First-principles data

Task: estimate the GGA-PBEsol result for hexagonal ScSe (P6_3/mmc, hexagonal) (fixed ScTe cell).
Answer: resistivity times mean free path, ρλ (mean over directions) 18.28 10⁻¹⁶ Ω m², resistivity times mean free path, ρλ (in the basal plane) 24.00 10⁻¹⁶ Ω m², resistivity times mean free path, ρλ (along c) 12.38 10⁻¹⁶ Ω m², Poisson's ratio (Hill average) 0.153, longitudinal speed of sound in a polycrystal 4.010 km/s and transverse speed of sound in a polycrystal 2.567 km/s

Q: What does PBEsol on HSE06 bands+SOC give for rhombohedral B2PSb (R3m, rhombohedral) (+3% uniaxial deformation along [0001]) (remark: doubtful)?
A: The hole mobility at 300 K (mean over directions) is 2206 cm²/(V s), the hole mobility at 300 K (along the stress) is 825.6 cm²/(V s) and the hole mobility at 300 K (across the stress, on average) is 2896 cm²/(V s).

Task: estimate the GGA-PBEsol result for trigonal InAuCuSb (P3m1, trigonal) (remark: without LO-TO splitting).
Answer: highest zone-center phonon frequency 208 cm⁻¹

Q: What does GGA-PBEsol give for TiSiO4 (I-4m2) (+1.2% uniaxial strain along [110])?
A: The mean transverse strain is -0.403 %.

Q: What does GGA-PBEsol give for tetragonal Al2BP3 (I-4m2, tetragonal) (under uniaxial strain of +1% in the [100] direction, other dimensions fixed)?
A: The mean distance to the nearest neighbour is 2.207 Å, the shortest distance from B to its first shell of neighbours is 2.090 Å and the longest distance from B to its first shell of neighbours is 2.104 Å.

Q: What does GGA-PBEsol give for beta-LiAl (Fd-3m)?
A: The volume is 15.8 Å³ per atom.

Q: What does r²SCAN give for tetragonal HgZn2Te3 (I-4m2, tetragonal)?
A: The calculated smallest direct gap is 0.928 eV.

Task: estimate the r²SCAN result for body-centered cubic Na (at p = 8 GPa).
Answer: volume 23.9 Å³ per atom
Measurements on Na (Im-3m) at ambient pressure find a volume of 37.71 Å³/atom (5 K, diffraction).

Q: What does GGA-PBEsol give for rhombohedral AlBN2 (R3m, rhombohedral) (under biaxial strain of +3% in the (0001) plane)?
A: The bulk modulus is 209 GPa.

Q: What does GGA-PBEsol give for GaAs (-1.2% uniaxial deformation along [110]) (remark: without LO-TO splitting)?
A: The highest zone-center phonon frequency is 267 cm⁻¹.
In the lab, unstrained GaAs (F-43m) shows a highest zone-centre phonon of 269 cm⁻¹ (far-infrared ellipsometry).

Task: estimate the GGA-PBEsol result for GaBP2 (P-4m2) (remark: without LO-TO splitting).
Answer: highest zone-center phonon frequency 677 cm⁻¹

Q: What does DFT-LDA give for VWSi4 (P4/mmm) (remark: doubtful: it includes the strain energy of another functional's geometry)?
A: The formation energy is -0.49 eV per atom.